1. wurtzite MgSe [P6_3mc]: SevenNet-0 (machine-learned potential) single-crystal elastic constant C44 17.95 GPa, νH 0.317, polycrystalline longitudinal sound velocity 4.811 km/s, aggregate shear-wave velocity VS 2.489 km/s, Debye characteristic temperature from elastic data 276.4 K
2. rutile-type ZnF2, +3% uniaxial strain along [001]: PBE+D3 atomic volume 12 Å3/atom; vs lab value: unstrained ZnF2 (P42/mnm): volume 11.55 Å³/atom (diffraction)
3. Ag9CuIn2Sn4 [Cm]: LDA DOS near EF (about ±0.4 eV) 0.291 states/eV per atom
4. Mg6As3Bi [R-3m], +0.75% biaxial strain in the (0001) plane: PBEsol a-axis lattice constant 9.220 Å, unit cell dimension c 10.19 Å, mass per unit volume 3.849 g/cc, mean nearest-neighbour (NN) spacing 2.687 Å, min. Bi–1NN distance 2.940 Å, longest Bi–neighbour distance in the first coordination sphere 2.940 Å